Formula, Symmetry, Case, Functional, Remark, Result, experimental value
orthorhombic TiNiSi, -, at 3 GPa, PBE, -, average volume per atom 13 Å³ per atom, TiNiSi (Pnma) at ambient pressure: volume = 13.19 Å³/atom (diffraction)
orthorhombic Pb3HfNb2O9, Cmmm, -0.5% (001) biaxial strain, r2SCAN, -, DOS within ~0.4 eV of E_F 0.305 states/eV per atom; ΔE vs. the undeformed cell 0.888 meV atom⁻¹; mean in-plane stress σ_∥ (positive = tensile) -1.951 GPa, -
Co4FeSbO8, C2/m, -, r2SCAN, -, maximum site-projected spin moment 4.070 μ_B, -
tetragonal SrZrO2Se, P4/mmm, -, PBE, -, "single-crystal elastic constant C33 145.9 GPa; single-crystal elastic constant C44 32.63 GPa; ν_VRH 0.252; speed of sound (longitudinal, polycrystalline) 6.017 km/s; polycrystalline shear wave velocity 3.462 km/s; Debye temperature Θ_D from the average sound velocity 425.8 K", -
monoclinic CsRbSc2Se4, C2/m, -0.5% uniaxial strain parallel to [001], PBE, doubtful, electron effective mass 0.65 m_0, -
rhombohedral In3GaAs2Sb2, R3m, -, vdW-DF-cx, -, calculated energy gap 0.0 eV, -
tetragonal YCo9Si4, I4/mcm, -, PBE, -, average volume per atom 12 Å³ per atom, -
monoclinic Al4Te2SeS, Pm, +0.5% (100) biaxial strain, PET-OMat-S (machine-learned potential), -, ΔE vs. the undeformed cell 0.184 meV atom⁻¹; mean in-plane stress σ_∥ (positive = tensile) 0.184 GPa, -
rhombohedral ordered InSe0.5S0.5, R3m, +0.75% uniaxial strain parallel to [0001], PBE+D3(BJ), -, minimum optical phonon frequency ω_min at the Γ point (imaginary modes negative) 41.08 1/cm, -
AlB2-type ScB2, -, -, r2SCAN, without LO-TO splitting, top zone-centre optical mode 753 1/cm, -
monoclinic ordered In0.5Al1.5O3, Cm, -, RPBE, -, electron effective mass 0.35 m_0, -
Eu2Sr3Sn2P6, Pbam, -, PBE+U, -, total magnetic moment per atom 1.1 μB/atom, -
orthorhombic GaBN2, Aem2, -, r²SCAN+rVV10, -, electron effective mass 0.51 m_0, -
cubic CsKTeCl6, F-43m, "+2% [110] uniaxial strain, lateral dimensions fixed", PBE, -, ⟨d_NN⟩ 2.796 Å; d_min(Cl–first shell) 2.558 Å; longest Cl–X distance (X = first-shell neighbor) 2.565 Å, -
TaPt2Te6, C2/m, at 3 GPa, LDA, -, average volume per atom 24 Å³ per atom, -
cubic La2CrNiO6, Fm-3m, -, MACE-MPA-0 (machine-learned potential), -, B_0 191 GPa, -
zinc blende CdTe, -, -, PBEsol, -, average volume per atom 34 Å³ per atom, volume = 34.01 Å³/atom (diffraction)
rhombohedral Pd2Co3, R-3m, -0.8% (001) biaxial strain, PET-OMat-S (machine-learned potential), -, ΔE vs. the undeformed cell 1.979 meV atom⁻¹; mean in-plane stress σ_∥ (positive = tensile) -3.126 GPa, -
monoclinic Li2CoV3O10, Pm, -, PBE+U, -, total magnetic moment per atom 0.2 μB/atom, -
Sn3S4Se2, -, freestanding sheet, PBEsol, doubtful, electron effective mass 0.33 m_0, -
HfSnSe2Te2, -, freestanding sheet, PBE, -, DOS within ~0.2 eV of E_F 0.266 states/eV per atom, -
cubic Pt2BeSi, Fm-3m, -, r2SCAN, -, ΔE_f -0.5 eV per atom, -
tetragonal Ba2TiSnO6, P4/mmm, "+1% (001) biaxial strain, out-of-plane dimension fixed", rigid-ion Morse (force field), -, ΔE vs. the undeformed cell 2.877 meV atom⁻¹; mean in-plane stress σ_∥ (positive = tensile) 3.340 GPa, -
Y4As2Te3, P-6m2, -, r2SCAN, -, calculated energy gap 0.0 eV, -